* Na2Mg2AsP in P-4m2, on the lattice of Na2Cd2AsP: vdW-DF-C09 hole effective mass mh* harmonically averaged over directions 0.284 m₀
* Y2ScInSb4 in I-4m2: r2SCAN density of states N(E) averaged over approximately EF ± 0.2 eV 0.277 states/eV per atom
* HfScCu2Si2 in #11, +1.2% biaxial strain parallel to (100): PBEsol volume 15.3 Å3/atom
* dialuminium titanium pentaoxide in #58, +3% biaxial strain parallel to (010): PBEsol volume 12.1 Å3/atom
* Hf4PtPd in #123, +1.5% biaxial strain parallel to (001): r2SCAN out-of-plane strain ε⊥ for the (001) orientation -1.954 %
* neptunyl difluoride in #166, uniaxial [11-20] strain of +1%: MACE-MPA-0+D3(BJ) (machine-learned potential) E_strained − E_unstrained 0.244 meV atom⁻¹, σ_uniaxial (tensile > 0) 0.555 GPa
* LuCoPb in P63/mmc: PET-OMat-S (machine-learned potential) formation enthalpy -0.14 eV per atom
* AlB2-type niobium diboride, +3.6% biaxial strain parallel to (10-10): HSE06 volume 9.6 Å3/atom
* C12H16CdN2S8 in #12: HSE06+D3(BJ) (remark: doubtful: it includes the strain energy of another functional's geometry) formation enthalpy -0.04 eV per atom
* In2Si2S5O in #8: HSE06 average distance from the In site to its first coordination shell 2.295 Å
* Ge13Sn3 in #160: PET-MAD-S 1.6 (machine-learned potential) volume 25.3 Å3/atom
* Fe3CoMn2 in #12: r2SCAN net magnetic moment μ 2.49 μ_B/atom
* monoclinic Cu2SiS3 in #9, shear strain of +1.8% between the [100] and [010] directions: HSE06 calculated min. direct gap 2.514 eV, hole effective mass mh* harmonically averaged over directions 0.762 m₀, E_strained − E_unstrained 0.690 meV atom⁻¹, σ_shear 0.694 GPa [expt.: unstrained Cu2SiS3 (Cc): band gap 2.56 eV (powder)]
* Mn2CoSn in #216, at 20 gigapascals: OFR2 (remark: doubtful) net magnetic moment μ 0.75 μ_B/atom [expt.: Mn2CoSn (F-43m) at ambient pressure: saturation moment per atom 0.745 μB (polycrystal, 5 K, SQUID)]
* Au2N2C2SO in #6: rev-vdW-DF2 calculated min. direct gap 1.833 eV
* W2MoNi in #225: EAM (force field) K0 268 GPa
* Fe6Al5Ga3 in #6: r2SCAN (remark: doubtful) volume 13.6 Å3/atom
* Na4SrTe2F2 in #123: LDA average electron effective mass 0.35 m₀
* Cd3Zn4Te7 in #8: PBEsol lowest optical phonon frequency at Γ (imaginary shown as negative) 32.65 cm-1
* C8H8BrNSe2 in #4: HISS calculated band gap 2.35 eV
* C2N2S in #64: PBEsol0 threshold energy for strong absorption (10 per micrometer) 6.996 eV, power reflection coefficient at 589 nm 6.354 %, n(589 nm) 1.674, extinction coefficient k at 589 nm 0.000, n(193 nm) 2.087, extinction coefficient k at 193 nm 0.019
* Rh5Ni in #164: PBEsol formation enthalpy 0.03 eV per atom
* Mn4SnSe8 in R-3m, spins ferromagnetic: PBEsol formation enthalpy -0.39 eV per atom
* C4H6Cl10Si4 in P-1: HSE06+D3 lattice constant a 6.323 Å, lattice constant b 8.448 Å, lattice parameter c 9.179 Å, ρ 1.817 g/cc, average nearest-neighbor distance 1.615 Å [expt.: a = 6.19, b = 8.397, c = 9.041 Å (single crystal, 293 K, single-crystal X-ray diffraction, on the paper's own axes)]
* In6NSb2PAs2 in #8, +2.4% biaxial strain parallel to (001), zero out-of-plane strain: PBEsol calculated band gap 0.00 eV
* MnIrZn4 in #71: HSE12 (remark: not the ground state) calculated band gap 0.00 eV
* Ti2Co3NiSiGe3 in #1: OFR2 density of states N(E) averaged over approximately EF ± 0.2 eV 0.750 states/eV per atom
* Ca3Fe2O4Cl2 in I4/mmm, on the lattice of Sr3Fe2O4Cl2: PBEsol density of states N(E) averaged over approximately EF ± 0.4 eV 0.336 states/eV per atom, spin polarization ratio near the Fermi energy -63.11 %, maximum local spin moment 2.901 μ_B
* BaSrGa2F10 in #5: rSCAN (remark: doubtful: it includes the strain energy of another functional's geometry) formation enthalpy -3.48 eV per atom
* Cs2AlGaS4 in C2: PBEsol average electron effective mass 0.40 m₀
* Hg3Be2S5 in #160, uniaxial [0001] strain of -2%: HSE06 calculated band gap 1.20 eV
* GdScSn in #139: PET-OMat-S (machine-learned potential) volume 27.4 Å3/atom